Computed values

Q: What does DFT-PBEsol give for YCuSi (P63/mmc)?
A: The formation energy is -0.73 eV/atom.

Q: What does r2SCAN+rVV10 give for Pb5V3O12Cl (P63/m)?
A: The formation energy is -2.09 eV/atom.

Q: What does rev-vdW-DF2 give for WNCl3 (P42nm)?
A: The formation energy is -0.79 eV/atom.

Task: estimate the HSE06+D3 result for CsTlO2 (R-3m).
Answer: formation energy -0.98 eV/atom

Task: estimate the r2SCAN+rVV10 result for cubic perovskite SrGeO3.
Answer: formation energy -2.53 eV/atom

Task: estimate the DFT-r2SCAN result for TmMg4Ir4 (I4/m).
Answer: formation energy -0.35 eV/atom

Q: What does DFT-PBE give for ordered MgHf0.5Ti0.5O3 (R3)?
A: The formation energy is -3.03 eV/atom.

Q: What does r2SCAN+U give for Na3Co2O5 (P-1)?
A: The formation energy is -1.43 eV/atom.

Q: What does DFT-r2SCAN give for Ba2CdH6 (Fm-3m)?
A: The formation energy is -0.39 eV/atom.

Task: estimate the r2SCAN+U result for Lu3NiCo2O9 (P212121).
Answer: formation energy -2.53 eV/atom

Task: estimate the DFT-PBE result for Li8SnAs (R-3m).
Answer: formation energy -0.43 eV/atom

Q: What does r2SCAN+rVV10 give for Bi2ThO4F2 (I41/amd)?
A: The formation energy is -2.63 eV/atom.

Q: What does DFT-r2SCAN give for AcVO4 (I41/a)?
A: The formation energy is -3.30 eV/atom.

Task: estimate the DFT-HSE06 result for GaAlN2 (P3m1).
Answer: formation energy -1.03 eV/atom

Q: What does DFT-PBE give for FePdCu (Imm2)?
A: The formation energy is -0.03 eV/atom.

Q: What does DFT-r2SCAN give for SrMn2Si2 (I4/mmm)?
A: The formation energy is -0.46 eV/atom.

Task: estimate the DFT-PBE result for Cs6Na2Sn (Fm-3m).
Answer: formation energy 0.03 eV/atom

Task: estimate the r2SCAN+U result for BeMoO4 (C2221).
Answer: formation energy -2.27 eV/atom

Task: estimate the r2SCAN+rVV10 result for CaPd5SiAs2 (Cmcm).
Answer: formation energy -0.62 eV/atom

Experimentally, Cu3AsSe4 (I-42m) has a formation enthalpy of -150 kJ/mol (at 298 K, by electromotive force measurements).
Q: What does DFT-HSE06 give for famatinite-type Cu3AsSe4?
A: The formation energy is -0.24 eV/atom.

In experiments on SrHfO3 (Pnma), the formation enthalpy is -1784 kJ/mol (298 K, Kubaschewski's thermochemical tables).
Q: What does DFT-r2SCAN give for cubic perovskite SrHfO3?
A: The formation energy is -3.66 eV/atom.

Task: estimate the DFT-r2SCAN result for YW2Ga4 (I4/mmm).
Answer: formation energy -0.26 eV/atom

Task: estimate the DFT-r2SCAN result for Cs2Ba(O2)2 (Ibam).
Answer: formation energy -1.54 eV/atom

Task: estimate the r2SCAN+rVV10 result for Sc2Be3C3 (P63/mmc).
Answer: formation energy -0.53 eV/atom

Task: estimate the DFT-r2SCAN result for Ca2NF (Fd-3m).
Answer: formation energy -2.26 eV/atom

Task: estimate the HSEsol result for CsAuSe (Cmcm).
Answer: formation energy -0.82 eV/atom

Task: estimate the DFT-PBE result for LaRhGe (P4/nmm).
Answer: formation energy -0.86 eV/atom

Task: estimate the r2SCAN+rVV10 result for KTiF4 (P4/mmm).
Answer: formation energy -3.47 eV/atom

Task: estimate the DFT-r2SCAN result for Rb3Mn4CuP4 (Amm2).
Answer: formation energy -0.55 eV/atom

Task: estimate the DFT-PBEsol result for Ti2VH7 (Cmcm).
Answer: formation energy -0.42 eV/atom

Q: What does r2SCAN+rVV10 give for LiFeSiO4 (I-4)?
A: The formation energy is -2.38 eV/atom.

Task: estimate the r2SCAN+U result for FePtF5 (P-1).
Answer: formation energy -1.96 eV/atom